Computed values

Ga5PAs3Sb (space group Cm), (010) surface, 6.0 Å film by HISS+SOC → calculated smallest direct gap 1.343 eV
Cl2GeY2 (space group R-3m), isolated sheet, N = 2 layers by HSE12s → calculated smallest direct gap 1.004 eV
Ba4PbAt4, (001) film, about 11 Å thick (on the ordered crystal's own axes), with I for the outermost At by HSE → calculated smallest direct gap 0.841 eV
(010)-oriented Br3InMg surface (space group Pnma), t_film = 7.8 Å by HSEsol → calculated smallest direct gap 4.026 eV
(110)-oriented AlLiSe2 surface (space group I-42d), t_film = 10.3 Å by HSE → calculated smallest direct gap 3.661 eV; vs expt.: bulk AlLiSe2 (Pna21): band gap 3.6 eV (powder, optical band gap)
SeTe3W2 (space group Cm), isolated sheet, N = 2 layers by HSEsol → calculated smallest direct gap 1.303 eV
Pb3Sn2Se2Te3 (space group C2/m), (100) surface, 6.4 Å film by HSE12 → calculated smallest direct gap 0.638 eV
BaO5Sr4 (space group C2/m) by HSE → calculated smallest direct gap 4.443 eV
Ba3Bi4In2, (010)-oriented film, ca. 7 Å thick, in the ordered crystal's own setting, outermost In sites occupied by Ga by HSE → calculated smallest direct gap 0.587 eV
Hf4Se8Te2Zr (space group Cm), isolated sheet, 1 monolayer by HSE03 → calculated smallest direct gap 0.376 eV
Ca2CdI6 (space group P-31m), isolated sheet, N = 4 layers by rVV10 → calculated smallest direct gap 2.230 eV
(110)-oriented AuBiMgTe3 surface (space group P21/m), t_film = 7.8 Å by r²SCAN → calculated smallest direct gap 1.475 eV